Benchmark for Na4Al3Ge3O12I (P-43n)

Volume
- calculated, a learned potential, on a structure that the potential relaxed and DFT didn't, by a learned potential, on a structure that it relaxed and DFT didn't: 16.59 Å³/atom
- expt.: 16.79 Å³/atom (diffraction)